- V₂SrO₅ [#59]: r²SCAN+U site magnetic moment (max.) 0.71 μ_B, net magnetization 0.00 T, lowest energy among non-FM spin configurations, referenced to FM -16 meV per magnetic atom
- MgTi2N3 [P-3m1]: r²SCAN ΔHf -1.7 eV atom⁻¹
- TiNb4O5 [R-3m]: GGA-PBEsol compression modulus 254 GPa
- Be₂Pd [#227], spin-orbit: if heavy: anisotropic Eliashberg theory in r²SCAN anisotropic Eliashberg Tc (r2SCAN, with any spin-orbit correction) 5.3 K
- Hf₂Cu₃LiO₆ [#12]: r²SCAN+U modulus of rigidity (G) 36 GPa, Young's modulus of elasticity 96 GPa
- Zn(OH)2·H2O [R3]: r²SCAN (remark: without LO-TO splitting) ω_max(Γ) 3722 cm^-1
- BaSn2F6·H2O [P-1]: r²SCAN+rVV10 magnetic moment per atom 0.0 μ_B/atom
- MoCsF₄ [#14]: HSE theoretical Eg (direct) 4.04 eV
- IrB (iridium monoboride) [#216]: r²SCAN+rVV10 density 13.14 g/cc, energy above the convex hull of competing phases 291 meV atom⁻¹, cohesive energy (E_coh) 6.89 eV atom⁻¹
- NaMgH3 [Pnma]: r²SCAN mean atomic volume 11 Å^3/atom [measured: volume 11.38 Å³/atom (diffraction)]
- Sn₂InAuZn₂Te₈ [#81], temperature: 600, bands: hse06, carriers: electrons, doping: 19: strained cells' stresses (r²SCAN) longitudinal modulus used as AMSET input 49 GPa
- Tl₄SiS₄ [#9], gap: HSE06: MPB, on r²SCAN with the gap of HSE06 minimum wavelength for anomalous GVD in a waveguide 778 nm
- VB3 [R-3m]: r²SCAN compression modulus 230 GPa
- Co₁₆Zr₃Lu₅ [#215]: r²SCAN compression modulus 133 GPa
- MoO₂Cl₂ (molybdenum(VI) dichloride dioxide) [#12]: r²SCAN ΔHf -1.6 eV atom⁻¹ [measured: MoO2Cl2 (phase not stated): formation enthalpy -173 kcal/mol]
- ScAsS [C2/m]: r²SCAN density 4.25 g/cc, cohesive energy (E_coh) 4.65 eV atom⁻¹, electronic density of states at the Fermi level N(EF) 0.208 per eV per atom